First-principles data

compound & symmetry & case & measured & method & remark & result \\
\hline
Ti4TaAg3Al2 & P4mm & - & - & PBEsol & without LO-TO splitting & highest phonon wavenumber at q = 0 (without LO–TO splitting) 335 1/cm \\
CsPbInCl6 & P312, #149 & - & - & PBEsol & - & theoretical lowest direct bandgap 3.529 eV \\
V2Nb2CN3 & Amm2 & - & - & r2SCAN & - & theoretical band gap 0.0 eV \\
Cu4Zn2Sn2Se7S & P1, #1 & 1.5 GPa & - & PBEsol & - & min. optical phonon freq. at Γ (imag. as negative) 36.96 1/cm \\
open-framework silicon (Si24) & - & - & Si (diamond cubic, Fd-3m): highest zone-centre phonon 520 cm⁻¹ (single crystal, micro-Raman) & spline MEAM (force field) & without LO-TO splitting & highest phonon wavenumber at q = 0 (without LO–TO splitting) 613 1/cm \\
Mg2Cd3S3Se2 & R3m & +1.5% biaxial strain in the (0001) plane & - & PBEsol & - & strain energy 3.222 meV per atom; mean biaxial stress (tension positive) 1.357 GPa \\
LiYBr4 & C2/m, #12 & - & - & DD-PBE0+SOC & - & theoretical lowest direct bandgap 5.481 eV \\
Hg3ZnSe3Te & R3m, #160 & - & - & PET-OMAD-S (machine-learned potential) & - & modulus of rigidity (Hill average) 15.50 GPa; aggregate Young's modulus Y (VRH) 42.05 GPa; elastic stiffness c11 72.31 GPa; elastic stiffness c12 35.50 GPa; elastic stiffness c13 35.37 GPa; elastic stiffness c33 83.81 GPa \\
NbVN2 & Imm2, #44 & +2.4% [001] uniaxial strain & - & SevenNet-l3i5 (machine-learned potential) & - & volume 10 Å³/atom \\
BaSrO4 & Cmmm & - & - & PBEsol & - & m_h* (harmonic average over directions) 2.513 m₀ \\
Ti6IrBi & Pm-3, #200 & - & - & PET-OMat-S (machine-learned potential) & - & volume 17 Å³/atom \\
CsRbCaH4 & I4mm & - & - & HSE06 & - & theoretical lowest direct bandgap 4.184 eV \\